First-principles data

crystal, space group, system, functional, remark, result, expt.
GeSi2O6, C2, "point defect Al_{Si}, dopant: Al, 12.5%", DFT-PBEsol, -, lattice constant a 8.704 Å; lattice constant b 4.980 Å; lattice constant c 5.520 Å; mean distance from the doped site to its 4 nearest neighbours 1.746 Å; change in volume per atom 2.008 %, -
BiRuO3, R3c, -, DFT-PBE, -, lattice constant a 5.793 Å; lattice constant c 12.75 Å; density 9.630 g/cm³; mean distance to the nearest neighbour 2.128 Å; mean distance from Bi to its 6 nearest neighbours 2.414 Å, -
α-stannous oxide, -, -, r2SCAN+D3(BJ), -, lattice constant a 3.801 Å; lattice constant c 4.772 Å, a = 3.793 Å (litharge type (B10))
ordered Ga0.6Al0.4Sb, Cm, "point defect Hg_{Ga} (site 2 of 3), 1/9 substitution", DFT-PBEsol, -, lattice constant a 7.540 Å; lattice constant b 4.356 Å; lattice constant c 17.91 Å; mean distance from the doped site to its 4 nearest neighbours 2.747 Å; change in volume per atom 0.792 %, -
ZnInAlS4, I-4, "point defect Ge_{In}, 1/5 substitution", DFT (LDA), -, lattice constant a 5.207 Å; lattice constant c 10.78 Å; mean distance from the doped site to its 4 nearest neighbours 2.399 Å; change in volume per atom -0.624 %, -
rock salt strontium telluride, -, "point defect Ba_{Sr}, 1/16 substitution", DFT-r2SCAN, -, lattice constant a 6.731 Å; mean distance from the doped site to its 6 nearest neighbours 3.433 Å; change in volume per atom 1.137 %, -
In7AlN8, Cm, -, DFT-r2SCAN, -, lattice constant a 11.27 Å; lattice constant b 6.975 Å; lattice constant c 8.253 Å, -
monoclinic cobalt monogermanide, C2/m, -, DFT-PBEsol, -, lattice constant a 11.53 Å; lattice constant b 3.711 Å; lattice constant c 4.864 Å; density 8.515 g/cm³; mean distance to the nearest neighbour 2.365 Å; β of the conventional cell 99.62 °, "a = 11.65, b = 3.807, c = 4.945 Å (on the paper's own axes), density = 8.24 g/cm³ (Ni3Sn4 type, pycnometric)"
matlockite-type BaFCl, P4/nmm, -, DFT-PBE, -, lattice constant a 4.431 Å; lattice constant c 7.328 Å, "a = 4.416, c = 7.248 Å (diffraction)"
ε-manganese metal, -, -, DFT-PBE, -, lattice constant a 2.482 Å; lattice constant c 4.019 Å; density 8.508 g/cm³; mean distance to the nearest neighbour 2.468 Å; shortest distance between two atoms 2.468 Å, "Mn (α, A12, I-43m): density = 7.43 g/cm³ (293 K)"
ordered CdSe0.75Te0.25, Cm, "point defect S_{Se} (site 2 of 3), 1/12 substitution", DFT-PBEsol, -, lattice constant a 16.14 Å; lattice constant b 4.371 Å; lattice constant c 7.556 Å; mean distance from the doped site to its 4 nearest neighbours 2.566 Å; change in volume per atom -0.769 %, -
Ti5Pd3Si8, Pm, "point defect Ni_{Pd} (site 1 of 3), 1/6 substitution", DFT-PBEsol, -, lattice constant a 6.299 Å; lattice constant b 3.723 Å; lattice constant c 9.780 Å; mean distance from the doped site to its 7 nearest neighbours 2.491 Å; change in volume per atom -0.951 %, -
lithium hydrogen sulfide, Pmc21, "point defect Sb_{S} (site 1 of 2), 1/8 substitution", DFT-r2SCAN, doubtful, lattice constant a 6.066 Å, -
ordered Hf0.6Zr0.4C, C2/m, "point defect Sc_{Hf} (site 2 of 2), 1/9 substitution", DFT-PBE, -, lattice constant a 5.728 Å; lattice constant b 3.305 Å; lattice constant c 13.63 Å; mean distance from the doped site to its 6 nearest neighbours 2.355 Å; change in volume per atom 0.052 %, -
GdNiSi, P4/nmm, -, DFT-PBEsol, -, lattice constant a 4.022 Å; lattice constant c 6.478 Å; density 7.733 g/cm³; mean distance to the nearest neighbour 2.533 Å; shortest distance between two atoms 2.349 Å, -
Hf2VRh, P4/mmm, -, DFT-PBEsol, -, lattice constant a 3.205 Å; lattice constant c 6.548 Å; density 12.61 g/cm³; mean distance to the nearest neighbour 2.793 Å; shortest distance between two atoms 2.791 Å, -